Simulation summary

PET-OMAD-S (machine-learned potential) predicts that SnC2Si9 (P3, no. 143) (+2% biaxial strain in the (0001) plane) has a volume of 17.5 A^3/atom.
DFT (PBE) predicts that Hf5TaCN5 (P3m1, no. 156) (at 8 GPa) has a volume of 11.4 A^3/atom.
DFT (PBEsol) predicts that Co6Mn (P-3m1, no. 164) has a volume of 10.2 A^3/atom.
DFT-LDA gives GeCO4 (C2, no. 5) a volume of 12.8 A^3/atom.
PBE+D3(BJ) gives chloromagnesite (MgCl2) a volume of 22.1 A^3/atom. Measurements on it find a volume of 21.88 Å³/atom (diffraction).
CHGNet 0.3.0+D3(BJ) (machine-learned potential) predicts that InTe (P63/mmc) (+1.6% uniaxial strain along [11-20]) has a volume of 35.0 A^3/atom. Experimentally, unstrained InTe (Fm-3m) has a volume of 29.22 Å³/atom (diffraction).
DFT (PBE) predicts that Mg2GeZnO4 (R3m) has a volume of 10.7 A^3/atom.
PET-OMAD-S (machine-learned potential) gives SiGe (Cc, no. 9) a volume of 21.2 A^3/atom.
r2SCAN meta-GGA gives Li8MnO6 (R-3, no. 148) (at 2.5 GPa) a volume of 7.8 A^3/atom.
r2SCAN meta-GGA predicts that Mg7SeSTe5 (Cm, no. 8) has a volume of 30.7 A^3/atom.
MACE-MPA-0 (machine-learned potential) gives Mn2CoAuGe2 (P-6m2, no. 187) (remark: not the ground state) a volume of 14.8 A^3/atom.
DFT (PBEsol) predicts that LaAgO2 (R-3m) (at 10 GPa) has a volume of 17.4 A^3/atom.
DFT (PBE) predicts that beta-Sn3N4 (+1.5% uniaxial strain along [11-20]) has a volume of 17.2 A^3/atom.
PET-OMat-S (machine-learned potential) predicts that body-centered cubic Li (started as bcc) has a volume of 20.2 A^3/atom. Measurements on it find a volume of 21.05 Å³/atom (20 K, diffraction).
revPBE gives ZnAl2O4 spinel (Fd-3m) (+1.5% biaxial strain in the (001) plane) a volume of 10.1 A^3/atom. Experimentally, unstrained ZnAl2O4 (Fd-3m) has a volume of 9.46 Å³/atom (diffraction).
DFT-LDA predicts that rhombohedral BaTiO3 (R3m, no. 160) has a volume of 12.3 A^3/atom. When BaTiO3 (R3m) is measured, the volume is 12.84 Å³/atom (diffraction).
PBE+U predicts that CdZnV2O7 (Ima2, no. 46) has a volume of 11.6 A^3/atom.
DFT (PBE) predicts that NbVO5 (Cm, no. 8) (at 16 GPa) has a volume of 12.2 A^3/atom.
r2SCAN meta-GGA predicts that SnGe2O6 (C2) (C2 order with 33% unlike pairs) has a volume of 14.5 A^3/atom.
DFT-LDA gives RuTaO4 (Cmmm, no. 65) a volume of 10.8 A^3/atom.
PET-OMat-S (machine-learned potential) predicts that BaMnPbBi (Imm2) (+2.4% uniaxial strain along [001]) (remark: doubtful: it relaxed to a cell whose proportions differ from the given one's by over 8%) has a volume of 33.7 A^3/atom.
DFT (PBE) predicts that V3Ru2Rh3 (Pbam, no. 55) has a volume of 13.8 A^3/atom.
PET-OMat-S (machine-learned potential) gives Sn5Si3 (P-43m, no. 215) a volume of 30.0 A^3/atom.
DFT (PBE) predicts that Ga2AlPAs2 (P3m1, no. 156) has a volume of 22.7 A^3/atom.